First-principles data

## Zn2TiMg (space group Fm-3m)
TPSS results
cell volume per atom: 15.6 Å3/atom

## B27 titanium monosilicide, +0.5% biaxial strain in the (001) plane
optB86b-vdW results
cell volume per atom: 14.9 Å3/atom

## Ga4InSb5 (space group I-4m2)
GGA-PBEsol results
cell volume per atom: 29.7 Å3/atom

## ZnCdMg2Se3S (space group Amm2)
OFR2 results
cell volume per atom: 24.6 Å3/atom

## TaAl2 (space group P6/mmm)
rSCAN results
cell volume per atom: 16.0 Å3/atom

## GaCuSTe (space group I212121)
SevenNet-l3i5 (machine-learned potential) results
cell volume per atom: 23.4 Å3/atom

## CaNaRb2F6 (space group Fm-3m), at 12 GPa
PET-OMAD-S (machine-learned potential) results
cell volume per atom: 14.2 Å3/atom

## wurtzite BeO (space group P63mc)
r2SCAN+rVV10 results
cell volume per atom: 6.8 Å3/atom
lab value: volume = 6.90 Å³/atom (diffraction)

## arsenic(III) selenide (space group C2/m)
r2SCAN+D3(BJ) results
cell volume per atom: 24.0 Å3/atom
lab value: volume = 23.13 Å³/atom (diffraction)

## GaLaO2S (space group P4mm)
SevenNet-l3i5+D3(BJ) (machine-learned potential) results
cell volume per atom: 16.7 Å3/atom

## GaCdLiTe3 (space group Cm)
r²SCAN results
cell volume per atom: 31.6 Å3/atom

## SnCu2Au2Sb (space group R3m)
SG4 results
cell volume per atom: 19.5 Å3/atom

## SnGeSSe (space group Pmmn), at 1 GPa
LDA results
cell volume per atom: 21.8 Å3/atom

## OsTi3 (space group Immm)
MACE-MPA-0 (machine-learned potential) results
cell volume per atom: 15.7 Å3/atom

## GdBr2I (space group Cmcm)
GGA-PBEsol results
cell volume per atom: 31.6 Å3/atom

## V3ScO4Br4 (space group Fmm2)
rVV10 results
cell volume per atom: 18.7 Å3/atom

## CuNa4KO2Se (space group P4/mmm), -1.5% uniaxial strain along [001]
LDA results
cell volume per atom: 19.4 Å3/atom

## AlBP2 (space group Pmn21), +0.75% uniaxial strain along [100]
r²SCAN results
cell volume per atom: 15.8 Å3/atom

## ZnRuHf2 (space group Fm-3m)
SevenNet-l3i5 (machine-learned potential) results
cell volume per atom: 17.7 Å3/atom

## GaIn2N2As (space group P3m1)
optB86b-vdW results
cell volume per atom: 18.0 Å3/atom

## InAuMg2Se4 (space group Cm)
GGA-PBEsol results
cell volume per atom: 26.4 Å3/atom

## AlGa3InP5 (space group Imm2)
r2SCAN+D4 results
cell volume per atom: 21.1 Å3/atom

## Ti2Pb (space group Cmcm)
r2SCAN+SOC results
cell volume per atom: 19.0 Å3/atom

## SnZn3SeTe3 (space group P4/mmm)
r²SCAN results
cell volume per atom: 24.8 Å3/atom

## AlAgAu2 (space group P4/mmm)
HSE12s results
cell volume per atom: 16.8 Å3/atom

## WVZr (space group Imma)
r²SCAN results
cell volume per atom: 17.4 Å3/atom

## AlAg5 (space group P4/mmm)
MS-B86bl results
cell volume per atom: 16.8 Å3/atom

## LiCaAs (space group P63/mmc)
revTPSS results
cell volume per atom: 20.7 Å3/atom

## Al2Co3Hf (space group P4/mmm)
HSE results
cell volume per atom: 12.5 Å3/atom

## NiCo2W (space group I4/mmm)
HISS results
cell volume per atom: 11.1 Å3/atom

## PdMn3As (space group P-4m2)
r²SCAN results
cell volume per atom: 19.9 Å3/atom

## ZrSiC2 (space group P63mc)
GGA-PBEsol results
cell volume per atom: 13.2 Å3/atom